Simulation summary

TaTlI6 (space group C2/c)
functional: r2SCAN+rVV10
number of 6s electrons per thallium atom in filled states: 2.0
band center ε_6s − E_VBM of occupied Tl states: -4.19 eV
number of 6p electrons per thallium atom in filled states: 1.0
number of 5d electrons per tantalum atom in filled states: 3.6
number of 5p electrons per iodine atom in filled states: 5.2
band center ε_5p − E_VBM of occupied I states: -1.82 eV

SnUIn2Br8 (space group P-1)
functional: HSE06 hybrid DFT
calculated E_g^dir: 2.05 eV

Ba2Mg2Sb3 (space group C2/m)
functional: r2SCAN+rVV10
n-type DOS effective mass: 1.1 m₀
effective density of states in the conduction band at 300 K: 3.1e+19 cm⁻³
energy distance from the lowest conduction band to the next: 0.33 eV
hole mass: 0.52 m₀
DOS effective mass m*_DOS (holes): 1.1 m₀
hole effective density of states (Nv) at 300 K: 2.9e+19 cm⁻³

EuCaH2Br2 (space group P4mm)
functional: r2SCAN meta-GGA
distance between the nearest calcium and hydrogen atoms: 2.36 angstrom
distance between the nearest europium and hydrogen atoms: 2.42 angstrom
distance between the nearest calcium and bromine atoms: 3.08 angstrom
distance between the nearest europium and bromine atoms: 3.10 angstrom

PtMg2BaSi (space group I4mm)
functional: r2SCAN meta-GGA
worst-axis resistivity scaling figure of merit ρ_0 × λ: 31.1 ×10⁻¹⁶ Ω m²

Cu3RhSr3 (space group C2/m)
functional: r2SCAN meta-GGA
E_f: -0.08 eV per atom

alpha-FeC2O4·2H2O
functional: r2SCAN+U+rVV10
stiffness matrix element C44: 8.3 GPa
stiffness matrix element C55: 9.9 GPa
stiffness matrix element C66: 6.7 GPa
stiffness matrix element C15: 0.4 GPa
stiffness matrix element C25: 0.2 GPa
stiffness matrix element C35: 4.3 GPa

α-Sr2V2O7 (space group P-1)
functional: HSE06 hybrid DFT
calculated band gap: 5.06 eV
expt.: band gap = 2.97 eV (powder, UV-visible absorption edge)